Simulation summary

* chalcopyrite MgGeP₂: DD-r²SCANH calculated energy gap 2.21 eV [experiment: MgGeP2 (sphalerite, F-43m): band gap 2.0 eV]
* Ca₂PdO₄ in Cmmm: WC (remark: without LO-TO splitting) highest optical phonon frequency at Γ 529 cm-1
* Al3PSb2 in I-4m2, -0.5% biaxial strain in the (110) plane: vdW-DF-C09 cell volume per atom 26.3 Å^3/atom
* Cd2Hg4STe5 in P3m1, +1.5% uniaxial strain along [1-100], other dimensions held: DFT-PBEsol (remark: without LO-TO splitting) highest optical phonon frequency at Γ 257 cm-1
* Pd3Al in I4/mmm: PET-OMAD-S (machine-learned potential) (remark: without LO-TO splitting) highest optical phonon frequency at Γ 236 cm-1
* Cs₂PtF₄Cl₂ in I4/mmm, -2% axial strain in the [001] direction: DFT (LDA) calculated minimum direct band gap 1.805 eV
* CrAg₃S₄ in P-43m: DFT-HSE06 (remark: doubtful) lowest optical phonon frequency at Γ (imaginary shown as negative) 24.53 cm-1
* NaLaTi₂O₆ in R3: DFT-r2SCAN (remark: without LO-TO splitting) highest optical phonon frequency at Γ 831 cm-1
* CaTiN2 in R-3m, on the lattice of CaHfN2: DFT (LDA) (remark: doubtful: the gap is so narrow that the bands may be crossed or inverted) calculated energy gap 0.04 eV
* rhombohedral Bi in R-3m, +0.8% (11-20) biaxial strain: DFT-PBEsol DOS near EF (about ±0.2 eV) 0.106 states/eV per atom, strain-induced change in total energy 0.877 meV atom⁻¹, direction-averaged in-plane stress σip (positive for tension) 0.509 GPa
* HfV₂C₃ in P-3m1: AM05 DOS near EF (about ±0.2 eV) 0.385 states/eV per atom
* LaPd₂Ga₃ in P6/mmm: DFT-PBEsol basal-plane ρe-ph at 300 K 18.74 μΩ-cm, ρph(300 K) along c 18.43 μΩ-cm, EPC constant λ 0.510, electronic mean free path at T = 300 K 7.584 nm
* LaAu₂ZnGa₂ in P-3m1: r²SCAN+D3(BJ) ρ × λ parallel to the c axis 16.96 10⁻¹⁶ Ω m²
* AuTlSe₂ in C2: WC cell volume per atom 27.1 Å^3/atom
* Bi₂Se₃ in P-3m1: PBEsol on HSE06 bands+SOC one-third of the trace of the electron mobility tensor at 300 K 429.6 cm²/Vs, 300 K electron mobility parallel to the basal plane 540.1 cm²/Vs, c-axis component of the electron mobility tensor at 300 K 208.4 cm²/Vs, p-type carrier mobility at 300 K (orientational average) 129.5 cm²/Vs, basal-plane hole mobility at 300 K 140.0 cm²/Vs, c-axis hole mobility at 300 K 108.6 cm²/Vs [experiment: Bi2Se3 (R-3m): electron mobility 809 cm²/(V s) (single crystal, 2.1e+19 carriers per cm³, in the basal plane, 300 K, Hall mobility, n-type), hole mobility 400 cm²/(V s) (298 K), hole mobility 40 cm²/(V s); Bi2Se3 (tetradymite type, R-3m): electron mobility 600 cm²/(V s) (maximum reported value); Bi2Se3 (tetradymite, R-3m): electron mobility 600 cm²/(V s) (298 K)]
* Sc₂InGa₃N₆ in P-3m1: PET-OMAD-S+D3(BJ) (machine-learned potential) lowest optical phonon frequency at Γ (imaginary shown as negative) 76.95 cm-1, average κL at 300 K 7.782 W/mK, κL (⊥ c, 300 K) 8.290 W/mK, κph ∥ c at 300 K 6.767 W/mK, average lattice thermal conductivity of the isotopically pure crystal at 300 K 7.812 W/mK
* Cd₃HgS₂Se₂ in P3m1: PET-OMat-S (machine-learned potential) (remark: without LO-TO splitting) highest optical phonon frequency at Γ 270 cm-1
* YCoAl₂ in Cmcm, +1.5% [100] uniaxial strain, lateral dimensions fixed: PET-OMat-S (machine-learned potential) strain-induced change in total energy 1.698 meV atom⁻¹, uniaxial stress σ (positive in tension) 2.022 GPa
* YHf₂N₃ in P-3m1: PET-OMat-S (machine-learned potential) lowest optical phonon frequency at Γ (imaginary shown as negative) 98.77 cm-1
* FrYTe₂ in P6₃/mmc, at the lattice parameters of FrScTe₂: DFT-PBEsol calculated minimum direct band gap 1.327 eV
* I₄BrF₃ in Imm2: PET-MAD-S 1.6+D3(BJ) (machine-learned potential) cell volume per atom 30.5 Å^3/atom
* LiCo₂GaO₄ in I-42m: DFT-HSE06 lattice parameter a 4.504 Å, c lattice constant 8.977 Å, calculated density 4.715 g/cc, mean NN distance 1.902 Å
* YPtNi in Imma: DFT-r2SCAN (remark: doubtful: the average over energy may be far from the value at the Fermi level itself, and can even change the other way) DOS near EF (about ±0.2 eV) 0.503 states/eV per atom
* alpha-Bi2O3 in P21/c, at 15 GPa: DFT-r2SCAN cell volume per atom 14.2 Å^3/atom [experiment: Bi2O3 (P21/c) at ambient pressure: volume 16.51 Å³/atom (diffraction)]